First-principles data

Q: What does WC give for Sr2TiSnO6 [P4/mmm]?
A: The calculated band gap is 1.88 eV.

As measured, unstrained W0.5Mo0.5S2 (alloy, P63/mmc) has a smallest direct gap of 1.92 eV (80 K, reflectance).
Q: What does HSE06@PBE give for ordered W₀.₅Mo₀.₅S₂ [P-6m2] ((0001)-plane biaxial strain: -1.2%)?
A: The calculated smallest direct gap is 2.405 eV.

Q: What does SevenNet-0+D3(BJ) (machine-learned potential) give for ordered HgCl₀.₅I₀.₅ [I4mm]?
A: The formation energy is -0.56 eV per atom.

Task: estimate the GGA-PBE result for V4AgAl11 [P4mm].
Answer: formation energy -0.16 eV per atom

Measurements on Y2C3 (I-43d) find a band gap of 0 eV (Pu2C3 type, a metal, no gap).
Q: What does RPBE+SOC give for Pu2C3-type Y₂C₃?
A: The calculated band gap is 0.00 eV.

Task: estimate the GGA-PBEsol result for Ni₂ZnCu [Fm-3m].
Answer: mean Fermi velocity 6.001 10⁵ m/s, shear modulus (Hill average) 63.43 GPa, Young's modulus (Hill average) 170.7 GPa, elastic constant C11 208.8 GPa, elastic constant C12 171.3 GPa and elastic constant C44 134.4 GPa

Task: estimate the PET-OMat-S (machine-learned potential) result for InNbC₂ [P6₃mc] ((11-20)-plane biaxial strain: +1.2%).
Answer: volume 15.9 Å³ per atom

Task: estimate the MACE-MPA-0 (machine-learned potential) result for Ti₂NbN₃ [Cmcm].
Answer: volume 10.0 Å³ per atom